- EuMg6In2 in P4/mmm: hybrid DFT (HSE06) bulk modulus 37 GPa
- SnGe3S4 in Pm, on the lattice of SnGe3Se4: N12-SX theoretical bandgap 2.00 eV [expt.: Ge0.75Sn0.25S (Pnma): band gap = 1.4 eV (nanostructure, diffuse reflectance)]
- NiAs-type MgSe in P63/mmc, -1.5% biaxial strain in the (0001) plane: DFT (r2SCAN) softest optical mode frequency at q = 0 (negative if unstable) 129.1 cm^-1, lattice thermal conductivity at 300 K, averaged over x, y and z 6.162 W/(m K), κ_lat ⊥ c at 300 K 5.443 W/(m K), lattice thermal conductivity κL along c at 300 K 7.599 W/(m K), directionally averaged lattice thermal conductivity at 300 K without isotope scattering 6.416 W/(m K)
- tetragonal HfP₂V₃ in I4mm, -1.5% biaxial strain in the (110) plane: DFT (PBEsol) DOS within ~0.2 eV of EF 0.771 states/eV per atom, E_strain 9.581 meV atom⁻¹, average of the two in-plane principal stresses (tension taken as positive) -7.711 GPa
- AlB2-type B₂Nb in P6/mmm: DFT (r2SCAN) out-of-plane (c-axis) ρλ product 5.865 10⁻¹⁶ Ω m²
- monoclinic Ba₂Li₂S₅Zr in C2/m: DFT (PBEsol) volume 22.5 A^3/atom
- C40 NbSi₂ in P6₂22: DFT (PBEsol) softest optical mode frequency at q = 0 (negative if unstable) 141.9 cm^-1
- trigonal Al₂GaPSb₂ in P3m1, +3.6% biaxial strain in the (0001) plane, other dimensions held: DFT (r2SCAN) E_strain 28.16 meV atom⁻¹, average of the two in-plane principal stresses (tension taken as positive) 4.420 GPa
- V2MoO8 in Cmm2: hybrid DFT (HSE06) theoretical bandgap 2.23 eV
- Mg6Ir2Cu in P-3m1: DFT (r2SCAN) volume 16.4 A^3/atom
- cubic CaCr₄MnSe₈ in F4̄3m: DFT (PBEsol) softest optical mode frequency at q = 0 (negative if unstable) 73.30 cm^-1
- rhombohedral AsCdScSe in R3m: DFT (LDA) elastic stiffness coefficient c13 51.14 GPa, elastic stiffness coefficient c33 77.00 GPa, elastic stiffness coefficient c44 6.96 GPa, isotropic Poisson ratio (VRH) 0.428, longitudinal wave speed cL in a polycrystal 3.903 km/s, isotropic aggregate VS 1.388 km/s
- chalcopyrite MgP₂Si, -0.75% uniaxial strain along [001]: mTASK theoretical bandgap 2.44 eV [expt.: unstrained MgP2Si (chalcopyrite, I-42d): band gap = 2.34 eV (UV-vis-NIR transmittance)]
- orthorhombic PdY in Cmcm: DFT (LDA) volume 20.8 A^3/atom
- CuBr3 in R-3m, on the lattice of AgBr3: hybrid DFT (HSE06) theoretical bandgap 1.17 eV
- monoclinic CdLiNaO₂ in C2/m, +0.75% biaxial strain in the (001) plane: DFT (PBEsol) softest optical mode frequency at q = 0 (negative if unstable) 47.66 cm^-1